Computed values

HSE06 hybrid DFT gives Zr3TiN (space group Pm-3m) a calculated band gap of 0.0 eV. HSE06 hybrid DFT predicts that Pd3Sc2Mg (space group P4/mmm) (+3.6% strain along the [110] axis, no transverse cell relaxation) has a calculated band gap of 0.0 eV. DD-RSH-CAM gives BiBa2SbO6 (space group R-3) (+2% equibiaxial strain in (0001), other strain components zero) a calculated band gap of 3.6 eV. HSEsol predicts that SnZnCu2SeTe3 (space group Cm) (+2% biaxial strain parallel to (001)) (remark: doubtful) has a calculated band gap of 0.5 eV. SCAN predicts that GaInBP3 (space group P3m1) has a calculated band gap of 0.5 eV. HSE06 hybrid DFT gives Zn2SO (space group Pmc2_1) a calculated band gap of 2.2 eV. Experiment gives ZnO0.5S0.5 (alloy) a band gap of 2.6 eV (films by pulsed laser deposition and ALD). PBEsol+DMFT predicts that Cu3As2O8 (space group P-1) (remark: not the ground state) has a calculated band gap of 3.8 eV. HISS gives SiGeO4 (space group I-4) a calculated band gap of 7.9 eV. PBE0-1/3 predicts that Lu2Si2O7 (space group C2/m) has a calculated band gap of 8.1 eV. As measured, it has an optical gap of 7.15 eV (10 K, exciton peak in synchrotron VUV luminescence excitation). DFT (PBEsol) gives NiCoPd2 (space group C2/m) a calculated band gap of 0.0 eV. r2SCAN meta-GGA predicts that AuCu3 (space group Pmm2) has a calculated band gap of 0.0 eV. In experiments on AuCu3 (Fm-3m), the band gap is 0 eV (a metal, no gap). r2SCAN meta-GGA gives BiK2YSeS3 (space group Pm) a calculated band gap of 2.4 eV. rVV10 predicts that V3S4Se2 (space group P3m1) has a calculated band gap of 0.0 eV. DFT-LDA predicts that Mg4GeSe5 (space group I4/m) (+1.5% equibiaxial strain in (001), other strain components zero) has a calculated band gap of 0.9 eV. DD-r2SCANH gives CsAuSe3 (space group C2/c) a calculated band gap of 1.7 eV. HISS gives Al7PAs6 (space group R3m) a calculated band gap of 2.4 eV.